formula  space group  system  theory  volume [Å^3/atom]  experiment
Sr₅TeSe₄  I4/mmm  at p = 1 GPa  HSE06  31.5  -
Cd₃Zn₃S₂Se₄  P3m1  -  MS-B86bl  25.1  -
Zn₃InAlSe₃S₃  P1  -  optB88-vdW  23.9  -
ScPd5Al4  P4/mmm  -  r²SCAN+rVV10  14.8  -
SrAg2GeSi  Fmm2  -  PET-OMAD-S (machine-learned potential)  20.1  -
ScGaTe₃  Cmc2₁  -  rVV10  32.0  -
LiNbRhIn  F4̄3m  -  r2SCAN  15.7  -
Ba₅SrTe₂Se₄  C2/m  -  PBEsol  36.3  -
Hf2NbRh6Zn3  Immm  -1.5% uniaxial strain along [010]  MACE-MPA-0 (machine-learned potential)  15.2  -
RbMgCl₃  Pm3̄m  (110) biaxial strain, ε = -1%  r2SCAN  24.7  unstrained RbMgCl3 (P63/mmc): volume = 25.54 Å³/atom (diffraction)
Pd₄Se  P4̄2₁c  (001) biaxial strain, ε = -1%  PBEsol  15.3  -
Ag2Cu2InSn  I4mm  -  HSE06  18.5  -